* rhombohedral CdZnCsBO3Cl2 [R3], pressure: 0.5 GPa: GGA-PBEsol average volume per atom 23.9 Å^3/atom
* orthorhombic VHf3 [Cmcm]: PET-OMat-S (machine-learned potential) average volume per atom 20.3 Å^3/atom
* rhombohedral Ge3Si3N8 [R3], (0001) plane strained biaxially by -0.75%: evGW0@r²SCAN computed minimum direct band gap 5.393 eV
* rhombohedral Ga3In2P4Sb [R3m], -3% strain applied along the [11-20] axis: r2SCAN meta-GGA average lateral strain 0.778 %
* orthorhombic InYS3 [Cmc21]: PET-OMAD-S+D3(BJ) (machine-learned potential) modulus of rigidity (Hill average) 13.23 GPa, Young's modulus E in the Hill approximation 35.80 GPa, Poisson's ratio νH in the Hill approximation 0.353
* Hf4TiMo [Amm2]: PET-OMat-S (machine-learned potential) (remark: without LO-TO splitting) highest-frequency Γ mode without LO–TO splitting 173 1/cm
* rhombohedral HfKS2 [R-3m]: r2SCAN meta-GGA Debye temperature from elastic constants 328.4 K
* tetragonal Ta2HgO6 [P42/mnm], (001) plane strained biaxially by -1.5%: r2SCAN meta-GGA average volume per atom 12.6 Å^3/atom
* orthorhombic Mo3WS2Te6 [Imm2], (010) plane strained biaxially by +1.5%: MS2 reciprocal of the direction-averaged inverse hole effective mass 1.268 m0
* InMnVBr6 [P312]: GGA-PBEsol formation energy per atom -0.89 eV/atom
* PbCd4Se5 [R3m]: TPSS (remark: doubtful: it includes the strain energy of another functional's geometry) formation energy per atom -0.54 eV/atom
* Al8P3Sb5 [P3m1]: PET-OMAD-S (machine-learned potential) min. optical phonon freq. at Γ (imag. as negative) 28.46 1/cm
* tetragonal OsO4 [I-42m]: rSCAN (remark: doubtful) reciprocal of the direction-averaged inverse hole effective mass 5.511 m0
* tetragonal TlPd8 [I4/mmm]: GFN1-xTB (tight binding) elastic tensor component C44 34.03 GPa, Poisson's ratio νH in the Hill approximation 0.416, polycrystalline P-wave velocity 3.569 km s⁻¹, S-wave velocity of the polycrystalline material 1.351 km s⁻¹, Debye temperature from elastic constants 179.2 K
* tetragonal AlPt2Ti [P4/mmm], (001) plane strained biaxially by -3%: optB88-vdW (remark: doubtful) energy relative to the unstrained structure 14.63 meV per atom
* monoclinic ZrCdSi2O7 [C2], -4.5% strain applied along the [100] axis: GW (G₀W₀@HSE06) computed minimum direct band gap 6.576 eV
* trigonal IrRu2O6 [P-3m1], (0001) plane strained biaxially by +1.6%: GGA-PBEsol density of states N(E) averaged over approximately EF ± 0.2 eV 0.338 states/eV per atom, energy relative to the unstrained structure 6.506 meV per atom, average of the two in-plane principal stresses (tension taken as positive) 7.446 GPa
* monoclinic As2SSe2 [C2/m], pressure: 1 GPa: rMS-RPBEl reflectance (589 nm) 49.26 %, 589 nm refractive index 4.839, absorption index k at 589 nm 2.015, 193 nm refractive index 1.150, absorption index k at 193 nm 2.087 [expt.: As2SSe2 (amorphous) at ambient pressure: refractive index 2.7 (at 1550 nm)]
* Mg2Cd5S5Se2 [R3m]: HSE06 hybrid DFT computed band gap Eg 0.91 eV
* monoclinic C8H20AsLiO4 [C2/c], pressure: 9 GPa: LDA+SOC magnetic moment per atom 0.05 μ_B/atom
* rhombohedral Al2Te3 [R-3c]: HSE06 hybrid DFT computed minimum direct band gap 0.781 eV [expt.: Al2Te3 (hexagonal, P63mc): band gap 2.2 eV]
* Ti2Fe7 [Fmmm]: GGA-PBEsol magnetic moment per atom 1.15 μ_B/atom
* NbCrMo2C2N2 [P-3m1], +3% uniaxial strain along [11-20]: r2SCAN meta-GGA average lateral strain -0.662 %
* In5Al2N3Sb4 [R3m]: r2SCAN meta-GGA formation energy per atom 0.13 eV/atom
* tetragonal CuCoY2 [P4/mmm]: rSCAN (remark: not the ground state; doubtful: it includes the strain energy of another functional's geometry) formation energy per atom -0.20 eV/atom
* trigonal PtNiF6 [P312]: HSE06 hybrid DFT magnetic moment per atom 0.25 μ_B/atom [expt.: PtNiF6 (phase not stated): saturation moment per atom 0.138 μB (4.2 K)]
* orthorhombic SnPb2S3 [Amm2], -0.5% strain applied along the [001] axis: HSE06 hybrid DFT computed band gap Eg 1.20 eV
* cubic PbCsCl3 [Pm-3m], (001) plane strained biaxially by +0.5%: GGA-PBEsol average volume per atom 35.7 Å^3/atom [expt.: unstrained PbCsCl3 (Pm-3m): volume 35.22 Å³/atom (diffraction)]
* rhombohedral Ag3LiNaKP2 [R3m]: SOGGA11-X computed band gap Eg 2.56 eV
* Pd2AuIn [P4/mmm]: DFT-LDA formation energy per atom -0.47 eV/atom
* rhombohedral GaTa2C [R-3m]: r2SCAN meta-GGA elastic tensor component C13 137.9 GPa, elastic tensor component C33 302.7 GPa, elastic tensor component C44 30.29 GPa, Poisson's ratio νH in the Hill approximation 0.358, polycrystalline P-wave velocity 4.663 km s⁻¹, S-wave velocity of the polycrystalline material 2.196 km s⁻¹
* CdNb2O6 [C2/m], -1.2% biaxial strain in the (001) plane: r2SCAN meta-GGA computed minimum direct band gap 3.832 eV